Computed values

PBEsol+D3 predicts that Si2P2O [Cmc21] has an electron band mass of 0.48 m₀.

LDA predicts that mercury zinc telluride (HgZnTe2) [R3m] (on the lattice of CdZnTe2) has an average distance from each atom to its closest neighbor of 2.648 Å and an average distance from the Hg site to its 4 nearest neighbors of 2.757 Å.

GFN1-xTB (tight binding) gives α-Si3N4 (-2.25% biaxial strain in the (0001) plane) a calculated band gap Eg of 5.1 eV. In experiments on unstrained Si3N4 (P31c), the optical gap is 5.6 eV (powder, diffuse reflectance edge).

r²SCAN predicts that SnSiGe2O8 [P-1] (+1% biaxial strain in the (001) plane, other dimensions held) has an electron band mass of 0.27 m₀.

PBEsol predicts that AgAl intermetallic [P213] has a density of states N(E) averaged over approximately EF ± 0.2 eV of 0.247 states/eV per atom.

PBE gives strontium palladium zinc silicide (Sr2PdZnSi6) [Cm] (at 10 GPa) a density of states N(E) averaged over approximately EF ± 0.2 eV of 0.223 states/eV per atom.

PBE gives Ta3NbN4O4 [Cm] (remark: doubtful) a direction-averaged hole mass mh (harmonic mean) of 1.202 m₀.

r²SCAN predicts that lanthanum iron oxide (LaFeO3) [Pm-3m] (remark: doubtful) has a volume per atom of 12 Å³ per atom. When LaFeO3 (Pnma) is measured, the volume is 12.11 Å³/atom (diffraction).

revPBE predicts that B6N5Sb [Cm] (remark: doubtful) has a density of states N(E) averaged over approximately EF ± 0.4 eV of 0.140 states/eV per atom.

r²SCAN+D3(BJ) predicts that rutile MgF2 (-2.4% biaxial strain in the (001) plane) has an energy relative to the unstrained structure of 8.161 meV/atom and a mean in-plane normal stress in the tension-positive convention of -5.236 GPa.

SCAN predicts that cadmium lead arsenide (CdPbAs2) [P-4m2] (at 2 GPa) (remark: doubtful) has a density of states N(E) averaged over approximately EF ± 0.2 eV of 0.119 states/eV per atom.

WC predicts that WTi intermetallic [Imma] (on the lattice of WMo) has a calculated band gap Eg of 0.0 eV.

PBEsol gives Hf3Mo3CN5 [P2/m] (on the lattice of Hf3Zr3CN5) a density of states N(E) averaged over approximately EF ± 0.4 eV of 0.432 states/eV per atom.

PBE predicts that Hf2ZrTiO8 [Pmm2] (at 1.5 GPa) has a calculated band gap Eg of 2.7 eV.

PBEsol gives titanium aluminum nitride (TiAl3N4) [P-43m] a formation energy per atom of -1.3 eV atom⁻¹.

PBE gives Pb2NbZrO6 [P4/mmm] (+2% biaxial strain in the (001) plane) a lattice constant a of 4.219 Å, a unit-cell parameter c of 8.167 Å, a density of 7.934 g/cm³, an average distance from each atom to its closest neighbor of 2.234 Å, a shortest bond length from Pb to its first coordination sphere of 2.926 Å and a longest Pb–X distance (X = first-shell neighbor) of 2.983 Å.